DFT results

crystal & space group & system & method & remark & result & expt. \\
\hline
CuV₂O₆ (copper metavanadate) & P1̄, #2 & - & DFT-HSE06 & - & modulus of elasticity (HSE06) 76 GPa; elastic shear modulus 31.4 GPa; lowest shear modulus over all planes and directions 12.2 GPa & - \\
K2MgSiSe4 & I-42m & - & HSEsol & - & atomic volume 25.8 Å^3/atom & - \\
O₇Si₂Ti₂ & C2/m, #12 & - & DFT-HSE06 & - & heat of formation -3.00 eV/atom & - \\
Ti3GaC2 & P63/mmc & - & DFT-r2SCAN & - & mass density 5.26 g/cm^3; ΔE vs. competing phases -9 meV/atom; cohesion energy 6.28 eV/atom; electronic density of states at the Fermi level N(EF) 0.28 per eV per atom & - \\
Rb2NaInF6 & Fm-3m & (100) surface & DFT-r2SCAN & - & ionization potential 7.08 eV & - \\
beta-CrO₄Sr₂ & - & - & r2SCAN+U & - & elastic shear modulus 40 GPa; elastic modulus (E) 101 GPa & - \\
Cr₄Li₃O₈ & R3̄m, #166 & - & r2SCAN+U & - & largest site-resolved magnetic moment 2.39 μ_B; saturation magnetization 0.00 T; energy by which FM order is favored over the best competing order -11 meV per magnetic atom & - \\
Sc₂Zn & Cmcm, #63 & - & DFT-r2SCAN & - & heat of formation -0.25 eV/atom & - \\
MgCN₂ (magnesium cyanamide) & I4̄2d, #122 & - & DFT-HSE06 & - & calculated minimum direct band gap 5.74 eV & - \\
V4SiSb2 & I4/mcm & - & DFT-r2SCAN & - & largest site-resolved magnetic moment 1.49 μ_B; saturation magnetization 0.00 T; magnitude of the spin polarization at the Fermi level 0.00 %; energy by which FM order is favored over the best competing order -89 meV per magnetic atom & - \\
Au₃GaMg₂ & P3̄m1, #164 & - & DFT-r2SCAN & with spin-orbit coupling & ΔE vs. competing phases 59 meV/atom & - \\
Cu₂GeMnS₄ & Pmn2₁, #31 & - & DFT-HSE06 & - & heat of formation -0.65 eV/atom & - \\
B₄HfTa₂(001) slab & Immm, #71 & - & DFT-r2SCAN & - & surface energy γ 4.05 J m-2 & - \\
Ba3RuO6 & P21/c & (11-3) surface & DFT-r2SCAN & - & work function 4.63 eV & - \\
NbTi₂Zn & F4̄3m, #216 & - & DFT-r2SCAN & - & bulk elastic modulus 121 GPa & - \\
Ba₂O₅Se & I4mm, #107 & - & AFQMC on cohesion (against r2SCAN) & - & AFQMC correction to E_coh -0.02 eV/atom & - \\
Ir (iridium) & - & - & DFT-r2SCAN & - & bulk elastic modulus 380 GPa & bulk modulus = 360 GPa (fcc, 300 K, synchrotron powder XRD in diamond-anvil cell) \\
CrMnSb₂ & P3̄m1, #164 & - & DFT-r2SCAN & - & elastic shear modulus 37 GPa; elastic modulus (E) 93 GPa & - \\
Cu₂LiS₄Sb & I4̄, #82 & - & r2SCAN+rVV10 & - & bulk elastic modulus 61 GPa & - \\
Si₂TaZr₃ & Fmm2, #42 & - & DFT-r2SCAN & - & magnetization M 0.00 μ_B/atom & - \\
Ni₇Zr₂ & C2/m, #12 & - & DFT-r2SCAN & - & Fermi-level density of states normalized to its average on the emptier side 1.285; average electronic DOS on the emptier side of EF 0.62 per eV per atom & - \\
Cr₅Ga(110) slab & Cmmm, #65 & - & DFT-r2SCAN & - & surface energy γ 2.36 J m-2 & - \\
CoO₈W₂Y & P1̄, #2 & - & r2SCAN+U & - & elastic shear modulus 70 GPa; elastic modulus (E) 183 GPa & - \\
Na₄O₈Pt₃ & R3̄m, #166 & - & DFT-HSE06 & - & calculated energy gap 2.85 eV & - \\
GaHf₃N₂ & P6̄m2, #187 & - & DFT-r2SCAN & - & bulk elastic modulus 197 GPa & - \\
B₃Cr₅ & I4/mcm, #140 & - & DFT-PBEsol & - & bulk elastic modulus 314 GPa & - \\
CoPb₂ & I4/mcm, #140 & - & DFT-r2SCAN & - & magnetization M 0.00 μ_B/atom & - \\
LiMo2O4 & Imm2 & - & DFT-HSE06 & - & atomic volume 10.4 Å^3/atom & - \\
CrNa₄O₅ & I4, #79 & - & r2SCAN+U & - & atomic volume 11.9 Å^3/atom & - \\
Pt₃Ta & Pmmn, #59 & - & DFT-r2SCAN & - & heat of formation -0.76 eV/atom & - \\
ZnSO₄ (zinc sulfate) & I4̄, #82 & - & DFT-r2SCAN & - & elastic shear modulus 10 GPa; elastic modulus (E) 25 GPa & - \\
AlAsO₃ (aluminum arsenite) & R3̄, #148 & - & DFT-HSE06 & - & calculated minimum direct band gap 6.14 eV; mass density 3.43 g/cm^3; ΔE vs. competing phases -6 meV/atom & - \\